First-principles data

crystal; symmetry; case; method; remark; result; observed
LaRh3B; Pm-3m; -; DFT-PBEsol; -; "lattice parameter a 4.224 Å; ρ 10.10 g/cc; average nearest-neighbor distance ⟨dNN⟩ 2.287 Å"; a = 4.242 Å (diffraction)
GdTiO3; P63/mmc, no. 194; -; DFT-r2SCAN; -; net magnetization 1.44 μB per atom; GdTiO3 (Pnma): saturation moment per atom 1.2 μB (single crystal, magnetometry)
CdB2C8N8; P-3m1; -; PET-MAD-S 1.6+D3(BJ) (machine-learned potential); -; "elastic modulus C44 10.45 GPa; νH 0.273"; -
Mo3ReSe4Te4; Pm; +1% uniaxial strain along [010]; r²SCAN+rVV10; -; "lattice parameter a 5.947 Å; b-axis length 3.417 Å; cell parameter along the c axis 13.65 Å; ρ 7.785 g/cc; average nearest-neighbor distance ⟨dNN⟩ 2.595 Å; min. Te–1NN distance 2.711 Å"; -
Al2S3; Imm2; -; DFT-PBEsol; -; conduction-band effective mass 0.40 m₀; -
InSe2; P1, no. 1; -; DFT-r2SCAN; -; average volume per atom 29.3 Å³/atom; -
V2MoS8; Cmm2; at 1.5 GPa; rev-vdW-DF2; -; average volume per atom 24.2 Å³/atom; -
Cu2TiF6; P-31m, no. 162; -; DFT-r2SCAN; doubtful; conduction-band effective mass 3.97 m₀; -
BiInTe3; R3m; -; PET-OMAD-S (machine-learned potential); -; average volume per atom 30.8 Å³/atom; -
In3GaAl3As7; R3m, no. 160; -; PET-OMAD-S+D3(BJ) (machine-learned potential); -; "elastic modulus C44 25.13 GPa; νH 0.302; calculated Vickers hardness (empirical relation) 4.448 GPa; polycrystalline longitudinal sound velocity 4.576 km/s; shear sound speed (polycrystalline) 2.435 km/s; Debye temperature ΘD from the average sound velocity 279.5 K"; -
C6H7NTe3; P21/m, no. 11; -; HSE06+D3; -; calculated minimum direct energy gap 0.913 eV; -
YIrGe2; Cmcm; -; DFT-PBEsol; -; "ρ 9.311 g/cc; average nearest-neighbor distance ⟨dNN⟩ 2.571 Å; lattice parameter a 4.115 Å; b-axis length 16.86 Å; cell parameter along the c axis 4.385 Å; ⟨d⟩ from the Ir site to its 5 NNs 2.446 Å"; -
Ag2TiCl6; R-3, no. 148; at the lattice parameters of Ag2ZrCl6; RS-DDH; -; calculated energy band gap 2.99 eV; -
SnSi5C3Ge3; P3m1, no. 156; -; DFT-PBEsol; -; average volume per atom 15.2 Å³/atom; -
C12H12Br4CuN2; P-1, no. 2; under biaxial strain of -0.8% in the (100) plane; rVV10; -; average volume per atom 12.2 Å³/atom; unstrained C12H12Br4CuN2 (P-1): volume 12.62 Å³/atom (120 K, diffraction)
In7GaP5As3; P3m1; -; DFT-r2SCAN; -; "lattice parameter a 4.180 Å; cell parameter along the c axis 27.52 Å; ρ 4.997 g/cc; average nearest-neighbor distance ⟨dNN⟩ 2.540 Å"; -